Computed values

Cd3S2Se [I-4m2]
functional: LAK
ΔEf: -0.9 eV atom⁻¹

ZrWMo2N4 [P-3m1], +2.4% biaxial strain in the (0001) plane
functional: optB86b-vdW
density of states N(E) averaged over approximately EF ± 0.2 eV: 0.423 states/eV per atom

rhombohedral Ni3Pb2S2 [R-3m, #166]
functional: LDA
cell volume per atom: 17 Å^3/atom
experiment: volume 17.51 Å³/atom (diffraction)

trigonal AlGa2Sb3 [P3m1, #156]
functional: LDA
cell volume per atom: 28 Å^3/atom

tetragonal Br2ClCsPb [P4/mmm, #123], uniaxial strain ε = -4.5% along [100]
functional: LDA
effective mass of electrons: 0.15 mₑ

CaH2O2, sheet
functional: PBEsol
computed Eg: 3.7 eV

trigonal AsBrMn2 [P3m1, #156], at 1 gigapascals
functional: LDA
magnetic moment: 0.0 μ_B/atom

orthorhombic MnO5Re [Pnma, #62]
functional: PBE+U
ΔEf: -1.8 eV atom⁻¹

cubic Ba2O6SnZr [Fm-3m, #225]
functional: PET-OMat-S (machine-learned potential)
cell volume per atom: 15 Å^3/atom

tetragonal BaO6SrTiZr [P42/mmc, #131]
functional: rigid-ion Morse (force field)
S-wave velocity of the polycrystalline material: 3.958 km s⁻¹
Debye characteristic temperature from elastic data: 552.2 K

trigonal InN2Sc [P3m1, #156]
functional: PBE0
computed Eg: 3.0 eV

zincblende InP, uniaxial strain ε = +2.4% along [001]
functional: GFN1-xTB (tight binding)
frequency of the lowest Γ-point optical mode (negative values denote imaginary frequencies): 328.5 cm-1

Bi2Te3-type In2Te3 [R-3m]
functional: HSEsol
computed Eg: 0.0 eV
experiment: In2Te3 (α, F-43m): band gap 1.2 eV (0 K)

trigonal AlB3N4 [P3m1, #156]
functional: GW (G0W0@PBE)
computed Eg: 5.1 eV

NaBr [Fm-3m], on the lattice of AgBr
functional: PBEsol
effective mass of electrons: 0.29 mₑ

tetragonal CaPb2Sn [P4/mmm, #123]
functional: r2SCAN
ΔEf: -0.4 eV atom⁻¹